DFT results

Task: estimate the PET-MAD-S 1.6+D3(BJ) (machine-learned potential) result for InGaSe$_{2}$ (R3m) (remark: without LO-TO splitting).
Answer: highest zone-center phonon 267 cm-1

Task: estimate the GGA-PBEsol result for CdZnSeTe (R3m) (+1% axial strain in the [1$\bar{1}$00] direction) (remark: without LO-TO splitting).
Answer: highest zone-center phonon 206 cm-1

Q: What does r²SCAN give for InBP$_{2}$ (P$\bar{4}$m2) (remark: without LO-TO splitting)?
A: The highest zone-center phonon is 645 cm-1.

Q: What does r²SCAN give for a sheet of ZrSnS$_{4}$ (uniaxial ΔL/L$_{0}$ = +2.4% along the in-plane direction orthogonal to a shortest lattice vector) (remark: without LO-TO splitting)?
A: The highest zone-center phonon is 347 cm-1.

Task: estimate the PW91 result for 2H-Si (+0.5% axial strain in the [1$\bar{1}$00] direction) (remark: without LO-TO splitting).
Answer: highest zone-center phonon 497 cm-1
As measured, unstrained Si (4-layer polytype, P63/mmc) has a highest zone-centre phonon of 516 cm⁻¹ (powder, Raman at room temperature).

Q: What does rVV10 give for MoPtS$_{4}$ (P$\bar{6}$m2) (remark: without LO-TO splitting)?
A: The highest zone-center phonon is 416 cm-1.

Q: What does GGA-PBE give for a sheet of BAs (remark: without LO-TO splitting)?
A: The highest zone-center phonon is 815 cm-1.

Q: What does PET-OMAD-S (machine-learned potential) give for Hf$_{3}$ZrTiN$_{5}$ (Imm2) (remark: without LO-TO splitting)?
A: The highest zone-center phonon is 582 cm-1.

Q: What does optB88-vdW give for RbLiO (P6$_{3}$/mmc) (remark: without LO-TO splitting)?
A: The highest zone-center phonon is 527 cm-1.

Task: estimate the GGA-PBE result for GaInAsSb (Pmm2) (-1% axial strain in the [010] direction) (remark: without LO-TO splitting).
Answer: highest zone-center phonon 213 cm-1

Q: What does GGA-PBEsol give for NaCl-type GdN (P = 12 GPa) (remark: without LO-TO splitting)?
A: The highest zone-center phonon is 223 cm-1.

Q: What does MACE-MPA-0 (machine-learned potential) give for ZrV$_{2}$Nb$_{2}$N$_{5}$ (Imm2) (remark: without LO-TO splitting)?
A: The highest zone-center phonon is 529 cm-1.

Task: estimate the GGA-PBEsol result for Ge$_{3}$S$_{2}$Se (P$\bar{3}$m1) (remark: without LO-TO splitting).
Answer: highest zone-center phonon 254 cm-1

Q: What does GGA-PBEsol give for V$_{2}$F (Fmmm) (lattice fixed to that of Ta$_{2}$F) (remark: without LO-TO splitting)?
A: The highest zone-center phonon is 202 cm-1.

Task: estimate the MACE-MPA-0 (machine-learned potential) result for Cs$_{2}$K$_{3}$AgO$_{2}$Te (P$\bar{4}$m2) (remark: without LO-TO splitting).
Answer: highest zone-center phonon 503 cm-1

Q: What does MACE-MPA-0 (machine-learned potential) give for Ge$_{2}$Sc$_{2}$SeTe$_{4}$ (Cm) (remark: without LO-TO splitting)?
A: The highest zone-center phonon is 176 cm-1.